Ti₃SnN in Pm-3m by DFT-r2SCAN => largest atomic moment 0.58 μB, magnetisation 0.45 T, size of the spin polarisation at Fermi level 30 %, lead of parallel spins over the best other order 14 meV per magnetic atom
Ti4Re2Co3Be in P4/mmm by DFT-r2SCAN => largest atomic moment 1.19 μB, magnetisation 0.00 T, size of the spin polarisation at Fermi level 0.00 %, lead of parallel spins over the best other order -48 meV per magnetic atom
Sr₂MgMn₂As₂O₂ in I4/mmm by DFT-r2SCAN => largest atomic moment 3.90 μB, magnetisation 0.00 T, lead of parallel spins over the best other order -506 meV per magnetic atom
Zr₂N in P-3m1 by DFT-r2SCAN (remark: the magnetic order is undecided) => largest atomic moment 0.08 μB, magnetisation 0.13 T, size of the spin polarisation at Fermi level 41 %
ScNi₆In₆ in P6/mmm by DFT-r2SCAN (remark: the magnetic order is undecided) => largest atomic moment 0.15 μB, magnetisation 0.05 T, size of the spin polarisation at Fermi level 12 %, lead of parallel spins over the best other order 1 meV per magnetic atom
Bi₂In₂O₇ in Fd-3m by DFT-r2SCAN (remark: the magnetic order is undecided) => largest atomic moment 0.07 μB, magnetisation 0.04 T, size of the spin polarisation at Fermi level 46 %, lead of parallel spins over the best other order 0.0 meV per magnetic atom
Ta₄Co₅Si₃ in Amm2 by DFT-r2SCAN (remark: the magnetic order is undecided) => largest atomic moment 0.14 μB, magnetisation 0.06 T, size of the spin polarisation at Fermi level 5 %, lead of parallel spins over the best other order 3 meV per magnetic atom
CoNi₃ in Pmma by DFT-r2SCAN => largest atomic moment 2.05 μB, magnetisation 1.13 T, size of the spin polarisation at Fermi level 75 %, lead of parallel spins over the best other order 78 meV per magnetic atom [experimental value: Co0.25Ni0.75 (alloy, Fm-3m): saturation moment per atom 0.89 μB; CoNi3 (alloy, Fm-3m): ordered moment 1.9 μB (for Co, neutron diffuse scattering)]
V₂SiO₄ in Imma by DFT-r2SCAN => largest atomic moment 2.11 μB, magnetisation 0.00 T, lead of parallel spins over the best other order -350 meV per magnetic atom
gamma-Ni₂SiO₄ by DFT-r2SCAN => largest atomic moment 1.66 μB, magnetisation 0.00 T, lead of parallel spins over the best other order -3 meV per magnetic atom [experimental value: Ni2SiO4 (Pnma): ordered moment 2.08 μB (for Ni, 2 K, neutron powder diffraction)]
MnSc3N4 in Pm-3m by DFT-r2SCAN => largest atomic moment 3.60 μB, magnetisation 0.53 T, size of the spin polarisation at Fermi level 60 %, lead of parallel spins over the best other order 35 meV per magnetic atom
Hf₅CuAl₃ in P6₃/mcm by DFT-r2SCAN => largest atomic moment 0.10 μB, magnetisation 0.03 T, size of the spin polarisation at Fermi level 4 %
Y₈CN₃ in R-3m by r2SCAN+rVV10 => largest atomic moment 0.14 μB, magnetisation 0.00 T, size of the spin polarisation at Fermi level 0.00 %, lead of parallel spins over the best other order -8 meV per magnetic atom
LaSc₂₆Bi₁₃ in Amm2 by r2SCAN+rVV10 (remark: the magnetic order is undecided) => largest atomic moment 0.37 μB, magnetisation 0.08 T, size of the spin polarisation at Fermi level 15 %, lead of parallel spins over the best other order 0.0 meV per magnetic atom
MnFe in Pmma by DFT-r2SCAN => largest atomic moment 3.62 μB, magnetisation 0.00 T, size of the spin polarisation at Fermi level 0.00 %
ThCr2Si2-type LaCo₂Si₂ in I4/mmm by DFT-r2SCAN => largest atomic moment 0.77 μB, magnetisation 0.00 T, size of the spin polarisation at Fermi level 0.00 %, lead of parallel spins over the best other order -12 meV per magnetic atom